{"formula": "Ni3PdO4", "sg": "Fmmm", "xc": "PBEsol+DMFT", "calculated electronic band gap [eV]": 0.70}
{"formula": "ordered TiZn0.75Hg0.25", "sg": "I4/mmm", "xc": "DFT (PBEsol)", "magnetic moment [μ_B/atom]": 0.15}
{"formula": "PdCd", "sg": "Pm-3m", "measured": "PdCd (P4/mmm): volume 16.64 Å³/atom (diffraction)", "xc": "DFT (PBEsol)", "atomic volume [Å³ per atom]": 16.5}
{"formula": "CaMnF6", "sg": "R-3", "case": "uniaxially strained by -1.5% along [0001]", "xc": "PBEsol+DMFT", "highest long-lived on-site d-electron moment in the paramagnetic (PM) phase [μB]": 2.941, "largest equal-time local magnetic moment of any d shell [μB]": 3.090}
{"formula": "PbSi5", "sg": "C2/m", "xc": "r2SCAN meta-GGA", "a-axis lattice constant [Å]": 17.62, "unit-cell parameter b [Å]": 3.997, "unit-cell edge length c [Å]": 8.008, "density ρ [g cm⁻³]": 4.204, "mean nearest-neighbour distance [Å]": 2.396, "β (conventional cell) [deg]": 103.1}
{"formula": "CaFeCoP2", "sg": "I-4m2", "xc": "MACE-MPA-0 (machine-learned potential)", "formation enthalpy [eV per atom]": -0.86}
{"formula": "NaCaCdBi", "sg": "F-43m", "xc": "SCAN+rVV10", "atomic volume [Å³ per atom]": 27.4}
{"formula": "Mo3TaSe6Te2", "sg": "P2/m", "xc": "rVV10", "average DOS within approximately ±0.4 eV of the Fermi level [states/eV per atom]": 0.593, "G_Hill [GPa]": 24.05, "Hill-averaged Young's modulus [GPa]": 60.64, "ν (Hill average)": 0.260}